Crystal, Space group, Case, Theory, Remark, Computed energy band gap [eV], experiment
ordered InP0.25As0.75, Pmm2, +1.2% biaxial strain parallel to (001), PBEsol, -, 0.00, -
rubidium gold sulfide RbAu3S2, C2/m, uniaxial [010] strain of -2.25%, r2SCAN, -, 1.62, -
VSi3, Pm-3n, -, PBEsol, -, 0.00, -
zinc blende GaP, -, -, PBE0, -, 3.01, band gap = 2.26 eV (approximate)
Heusler LuCu2In, -, -, vdW-DF-cx, -, 0.00, -
hafnium tantalum carbide HfTa2C3, I4/mmm, "under uniaxial strain of +1.6% in the [100] direction, other dimensions fixed", r2SCAN, -, 0.00, -
ordered Ta0.5Nb0.5P, Imm2, "under uniaxial strain of +4.5% in the [010] direction, other dimensions fixed", WC, -, 0.00, -
magnesium tin oxide MgSnO2, P4/nmm, -, r2SCAN+D3(BJ)-ATM, -, 1.83, -
ordered Ga0.5Al1.5O3, R-3, -, GW (G0W0 from PBE), -, 7.30, "Ga0.5Al1.5O3 (alloy, R-3c): band gap = 7.88 eV (film, XPS energy-loss onset)"
ordered Sc0.75Al0.25N, I4/mmm, +1% biaxial (001) strain at constant perpendicular cell length, PBE, -, 0.39, -
Al3P2As, P3m1, uniaxial [0001] strain of -3.6%, GW (G0W0 from LDA), -, 1.90, -
SnZnSe2, P-6m2, -, rev-vdW-DF2, doubtful, 0.30, -
ScAl3O6, Cm, -, HSE06, -, 6.22, -
NaCu3F7, C2/c, -, PBE, doubtful, 0.29, -
HfGeSi4N8, Pm, -, GFN1-xTB (tight binding), -, 2.12, -
lithium gallium aluminum oxide Li2GaAlO4, Pc, +2% biaxial strain parallel to (001), PBE, -, 4.07, -